Calculated properties

Q: What does vdW-DF-cx give for cubic Pt (#225)?
A: The longitudinal acoustic velocity (v$_L$) is 4.12 km/s, the v$_T$ is 1.69 km/s and the Debye temperature θ$_D$ is 229 K.
In experiments on it, the longitudinal speed of sound is 4.08 km/s (ultrasonic), the transverse speed of sound is 1730 m/s (293 K) and the Debye temperature is 240 K (calorimetric, low-temperature limit).

Q: What does PBEsol give for tetragonal CoLaGe$_3$ (#107)?
A: The longitudinal acoustic velocity (v$_L$) is 4.98 km/s, the v$_T$ is 2.83 km/s and the Debye temperature θ$_D$ is 356 K.

Q: What does optB88-vdW give for orthorhombic In$_4$Se$_3$ (#58)?
A: The longitudinal acoustic velocity (v$_L$) is 2.98 km/s, the v$_T$ is 1.66 km/s and the Debye temperature θ$_D$ is 177 K.
Experimentally, it has a longitudinal speed of sound of 3.15 km/s (polycrystal, ultrasonic measurement), a transverse speed of sound of 1.81 km/s (polycrystal, ultrasonic measurement) and a Debye temperature of 198 K (from elastic constants, ultrasonic pulse-echo).

Task: estimate the SCAN result for Th3P4-type La$_3$Te$_4$.
Answer: longitudinal acoustic velocity (v$_L$) 3.52 km/s, v$_T$ 1.83 km/s and Debye temperature θ$_D$ 191 K
When La3Te4 (I-43d) is measured, the Debye temperature is 205 K (calorimetric, low-temperature heat capacity).

Q: What does PBE give for body-centered tetragonal NbO$_2$ (#88)?
A: The longitudinal acoustic velocity (v$_L$) is 7.45 km/s, the v$_T$ is 3.77 km/s and the Debye temperature θ$_D$ is 548 K.
In the lab, NbO2 (I41/a) shows a longitudinal speed of sound of 7.832 km/s (tetragonal, 296 K, Hill average from single-crystal constants, ultrasonic pulse), a transverse speed of sound of 4.041 km/s (tetragonal, 296 K, Hill average from single-crystal constants, ultrasonic pulse) and a Debye temperature of 596 K (low-temperature phase (distorted rutile), from elastic constants).

Task: estimate the vdW-DF-cx result for kagome Sn$_2$Fe$_3$ (#166).
Answer: longitudinal acoustic velocity (v$_L$) 4.84 km/s, v$_T$ 2.72 km/s and Debye temperature θ$_D$ 360 K

Q: What does LDA give for galena (PbS) (Fm-3m)?
A: The longitudinal acoustic velocity (v$_L$) is 3.69 km/s, the v$_T$ is 2.04 km/s and the Debye temperature θ$_D$ is 220 K.
Measurements on it find a longitudinal speed of sound of 3.649 km/s (295 K, Voigt-Reuss-Hill average of measured elastic constants), a transverse speed of sound of 1840 m/s (cubic, 298 K) and a Debye temperature of 229 K (from elastic constants).

Task: estimate the LDA result for cubic La$_3$Se$_4$ (#220).
Answer: longitudinal acoustic velocity (v$_L$) 4.29 km/s, v$_T$ 2.28 km/s and Debye temperature θ$_D$ 260 K
Experimentally, it has a Debye temperature of 201 K (calorimetric, low-temperature heat capacity).